First-principles data

SAsF3 [Pnma] by vdW-DF-cx (remark: doubtful: it includes the strain energy of another functional's geometry) → E_f -0.78 eV/atom
HfGeSeTe3 [Cmc21], at 6 GPa by PET-OMAD-S+D3(BJ) (machine-learned potential) → volume 22.8 Å³ per atom
indium tungsten oxide (In2WO6) [No. 121] by MACE-MPA-0 (machine-learned potential) (remark: without LO-TO splitting) → maximum zone-center phonon frequency (no LO-TO splitting) 926 cm^-1
magnesium vanadium oxide (MgV2O5) [No. 63], +2.25% [001]/[100] shear strain by DFT-r2SCAN → mean distance to the closest neighbouring atom 1.803 Å, minimum first-shell distance around V 1.633 Å, longest V–neighbour distance in the first coordination sphere 1.633 Å
Ca3YNP2 [No. 71], +1.5% strain along the [001] axis, no transverse cell relaxation by DFT-PBEsol → hole eff. mass (directional harmonic avg.) 0.259 m_e, strain energy per atom 2.019 meV per atom, longitudinal stress in uniaxial tension (+) or compression (−) 2.055 GPa
La2Se2HF [No. 187] by DFT-r2SCAN → E_f -2.55 eV/atom
Cs2LiAlH6 [Fm-3m] by DFT-r2SCAN → volume 15.1 Å³ per atom
gamma′-tetracobalt nitride, (001) plane strained biaxially by +1.5% by DFT-PBEsol → density of states N(E) averaged over approximately EF ± 0.2 eV 1.336 states/eV per atom, spin polarization near EF -80.07 %, largest local spin magnetic moment μ_spin 1.926 Bohr magnetons, strain energy per atom 6.343 meV per atom, average in-plane normal stress (+ tensile, − compressive) 7.193 GPa; vs measured: Co4N (Pm-3m): ordered moment = 1.48 μB (film, for Co, 300 K, XMCD)
CuAlS2 [R-3m] by v2-sregTM → computed VBM–CBM gap 1.63 eV; vs measured: CuAlS2 (I-42d): band gap = 3.5 eV (optical absorption and thermoreflectance)
Sr2Ir4CuSb3 [P-4m2] by SevenNet-l3i5 (machine-learned potential) → lowest zone-centre optic mode frequency (negative when imaginary) 43.74 cm^-1
Li2CaAsP [Fmm2], Fmm2 order by DFT-r2SCAN → E_f -0.95 eV/atom
Sc3Ir2Hg3 intermetallic [No. 189], with the lattice vectors of Sc3Ir2Ag3 by DFT-r2SCAN → density of states N(E) averaged over approximately EF ± 0.2 eV 0.599 states/eV per atom, arithmetic mean of the Voigt and Reuss shear moduli 50.79 GPa, E_Hill 136.4 GPa, c11 226.6 GPa, c12 124.5 GPa, c13 110.5 GPa
Ag2CdGeSSe3 [P1] by TPSSh (remark: doubtful: it includes the strain energy of another functional's geometry) → relative energy vs. Cm ordering 0.963 meV per atom
tantalum disulfide (TaS2) [No. 187] by rev-vdW-DF2 → density of states N(E) averaged over approximately EF ± 0.4 eV 0.651 states/eV per atom
GaB3N4 [No. 44] by PET-MAD-S 1.6+D3(BJ) (machine-learned potential) → lowest zone-centre optic mode frequency (negative when imaginary) -238.8 cm^-1
MoCu3 [Pmmn] by DFT-PBEsol → 589 nm reflectivity 56.82 %, optical constant n at 589 nm 3.203, extinction coefficient at 589 nm 3.465, optical constant n at 193 nm 1.530, extinction coefficient at 193 nm 1.847
UIrSb [F-43m] by BEEF-vdW → density of states N(E) averaged over approximately EF ± 0.2 eV 2.223 states/eV per atom, mean Fermi speed 0.606 10⁵ m/s, spin polarization near EF 99.02 %, arithmetic mean of the Voigt and Reuss shear moduli 36.88 GPa, E_Hill 100.2 GPa, c11 182.1 GPa
Pd6Ni2AuSn3 [C2/m] by BLYP → density of states N(E) averaged over approximately EF ± 0.4 eV 0.381 states/eV per atom
gallium telluride (Ga3Te4) [No. 12] by PET-OMat-S (machine-learned potential) → volume 30.7 Å³ per atom
cobalt copper oxide (CoCuO4) [No. 109], at p = 4 GPa by DFT-r2SCAN → computed VBM–CBM gap 0.00 eV
InGa6As5Bi2 [No. 44] by PET-MAD-S 1.6 (machine-learned potential) → bulk modulus K 55 GPa
In2S3 [Cc], -4.5% uniaxial strain along [010], other dimensions held by DFT-HSE06 → effective mass of electrons 0.23 m_e
PuS [Pm-3m] by DFT-PBEsol → bulk modulus K 94 GPa; vs measured: PuS (Fm-3m): bulk modulus = 119 GPa
silver bifluoride (AgHF2) [No. 194], (0001) plane strained biaxially by +2.4% by WC → hole eff. mass (directional harmonic avg.) 4.628 m_e
thallium yttrium bismuth sulfide (Tl2YBiS4) [No. 10] by mBJ → computed VBM–CBM gap 1.64 eV
Cd2OTe [No. 122], (100) plane strained biaxially by -1.5% by DFT-r2SCAN → lattice constant c 11.20 Å, density 6.423 g cm⁻³, mean distance to the closest neighbouring atom 2.376 Å, minimum first-shell distance around Cd 2.219 Å, longest Cd–neighbour distance in the first coordination sphere 2.227 Å, strain along the (100) plane normal 2.351 %
In2Al3AsSb4 [No. 160] by DFT-r2SCAN → volume 30.3 Å³ per atom
barium gold aluminum hydride (BaAuAlH6) [No. 216] by r²SCAN+D4 → volume 12.7 Å³ per atom
barium scandium oxide (Ba3Sc4O9) [No. 148] by MACE-MPA-0 (machine-learned potential) → lowest zone-centre optic mode frequency (negative when imaginary) 51.96 cm^-1
UNi4Zn intermetallic [No. 216], (001) in-plane biaxial strain of +2.4%, no out-of-plane cell relaxation by DFT-r2SCAN → 589 nm reflectivity 59.62 %, optical constant n at 589 nm 3.557, extinction coefficient at 589 nm 3.804, optical constant n at 193 nm 1.314, extinction coefficient at 193 nm 2.461
SiP [R3m] by DFT (LDA) → volume 19.3 Å³ per atom; vs measured: SiP (Cmc21): volume = 20.64 Å³/atom (293 K, diffraction)
InGaPSb [No. 160] by OFR2 → E_f -0.14 eV/atom